Calculated properties

[r²SCAN, of the electrons alone, at long wavelengths] CsSrTeCl (P4/nmm): refractive index = 1.939, optical birefringence = 0.106
[DFT-PBE] LiIr (Fd-3m): V/N = 13.2 Å3/atom [experiment: LiIr (P-6m2): volume = 13.36 Å³/atom (diffraction)]
[DFT-PBE] LuNi3Ge2 (P6/mmm): V/N = 14.8 Å3/atom
[DFT-r2SCAN] CaRuO3 (Cmcm): calculated smallest direct band-gap energy Eg,dir = 0.42 eV